First-principles data

Ir2Rh3 in P-1, neutral Ir vacancy (next to 5 Ir and 7 Rh), 30-atom cell, Rh-rich by BEEF-vdW (remark: doubtful: it includes the strain energy of another functional's geometry) → energy of formation 1.44 eV
Ti2In in I4/mmm, Zn substituting for In, 1 in 9 by hybrid DFT (HSE06) → ΔE_sub 0.02 eV
Sc5MnCu4(101) slab in #123, 12.5 Å film by HISS (remark: doubtful: it includes the strain energy of another functional's geometry) → surface energy γ 1.66 J/m²
inverse Heusler Mn2CoGa in F-43m by GAM → density of states within about 0.4 eV of the Fermi energy 0.646 states/eV per atom, spin polarisation in the vicinity of the Fermi level -32.54 %, maximum atom-resolved spin moment 3.432 μB
FeCu8 in #139 by hybrid DFT (HSE06) (remark: not the ground state; doubtful: it includes the strain energy of another functional's geometry) → formation energy 0.07 eV atom⁻¹
HfZr2S6 in #148 by HSE06+D3 → computed bandgap 1.87 eV
TiV2Se6, sheet by DFT (LDA) → vacuum work function 5.28 eV
ScHf2Zr4 in #166 by hybrid DFT (HSE06) → density of states within about 0.2 eV of the Fermi energy 0.638 states/eV per atom
CdHg2S3 in Imm2 by hybrid DFT (HSE06) → computed smallest valence-to-conduction band gap at the same k-point 0.908 eV
InBi2Se4 in Pbam by DFT-PBEsol → lattice parameter a 7.240 Å, b 11.51 Å, c-axis length 4.461 Å, mass density 7.584 g/cm³, mean nearest-neighbour distance 2.813 Å, mean interatomic distance between indium and its 6 nearest neighbouring atoms 2.803 Å
LiNbO3-type MgTiO3 in #161, substitutional Zn on the Mg site, 1 in 8 by TM (remark: doubtful: it includes the strain energy of another functional's geometry) → ΔE_sub 3.01 eV
Mn2Ga5 in #127 by BEEF-vdW → density of states within about 0.4 eV of the Fermi energy 0.457 states/eV per atom, spin polarisation in the vicinity of the Fermi level -12.50 %, maximum atom-resolved spin moment 2.374 μB [lab value: ordered moment = 1.777 μB (for Mn, neutron diffraction)]
Sr4P2ClBr in P2/m, neutral P vacancy (site 2 of 2), 32-atom cell by DD-RSH-CAM → computed largest Eg near the Fermi energy 1.193 eV, computed electronic gap between occupied and empty levels 0.000 eV
NbWIr3Co3 in #38, substitutional Ni on the Co site (site 2 of 2), 1 in 12 by DFT-PBEsol → density of states within about 0.4 eV of the Fermi energy 0.726 states/eV per atom, spin polarisation in the vicinity of the Fermi level -0.22 %, cell spin magnetic moment 0.774 μB, maximum atom-resolved spin moment 0.155 μB
CaZr5N6, (010) film, about 15 Å thick ({110} on the underlying cubic axes), with As for the outermost N by DFT (r2SCAN) → density of states within about 0.2 eV of the Fermi energy 0.368 states/eV per atom
ScO2 in C2/m by HISS → cell volume per atom 10.4 Å^3/atom
β-GaSe in #194, substitutional W on the Ga site, 1 in 16 by rVV10 → ΔE_sub 3.69 eV
cubic double perovskite Sr2AlSbO6, neutral Sr vacancy defect, 40-atom cell, from the pure elements by DFT-PBEsol → energy of formation 8.66 eV
InSe, 2D slab by DFT (r2SCAN) → lattice parameter a 4.036 Å, mean nearest-neighbour distance 2.651 Å, geometric thickness (center to center of the outermost atoms) 5.327 Å, mean interatomic distance between selenium and its 3 nearest neighbouring atoms 2.652 Å
Sc3HfAl8 in #8, neutral Hf-on-Sc antisite (next to 12 Al and 4 Sc), 36-atom cell by DFT (r2SCAN) → mean outward displacement of first-shell atoms from the defect site -0.015 Å, max. displacement of host atoms 0.019 Å
Ag2HgSiS3Se in #8 by DFT (r2SCAN) → formation energy -0.39 eV atom⁻¹
TaNbVW in F-43m by hybrid DFT (HSE06) → computed bandgap 0.00 eV
HfTaB4(11-20) slab in #191, 7.8 Å film by hybrid DFT (HSE06) → computed bandgap 0.00 eV
Fe2Pt2Pd5(010) slab in #12, 7.6 Å film by MACE-MPA-0 (machine-learned potential) → surface energy γ 1.78 J/m²